HSE06 hybrid DFT predicts that C10H10Br2N2Pd in C2/m (-3% biaxial strain in the (100) plane, other dimensions held) has a calculated Eg^dir of 3.615 eV. HSE06 hybrid DFT gives Ca3Mg6BiSb2As3 in P31m a calculated Eg^dir of 1.514 eV and a hole eff. mass (directional harmonic avg.) of 0.257 m0. HSE06 hybrid DFT gives BaLaCuS2Se in Cmcm (-1.5% biaxial strain in the (100) plane) a calculated Eg^dir of 2.381 eV. HSE06@PBE gives PbSnO3 in P4mm a calculated Eg^dir of 3.925 eV. As measured, PbSnO3 (Fd-3m) has a band gap of 2.8 eV (powder, UV-vis diffuse reflectance). HSE06 hybrid DFT predicts that Cs2YScTe4 in P-3m1 has a calculated Eg^dir of 2.463 eV, a G_Hill of 17.25 GPa, a Young's modulus (Voigt–Reuss–Hill average) of 43.25 GPa, a C11 of 49.97 GPa, a C12 of 18.18 GPa and a C13 of 17.68 GPa. HSE06 hybrid DFT predicts that C7H10O5 in P1 has a calculated Eg^dir of 6.653 eV. DD-RSH-CAM gives RbMgBiCl6 in P312 (at 3 GPa) a calculated Eg^dir of 6.310 eV and a median ħω of optical transitions of 11.57 eV. HSE06 hybrid DFT predicts that B4NPAs2 in P-4m2 has a calculated Eg^dir of 1.221 eV and a median ħω of optical transitions of 7.530 eV.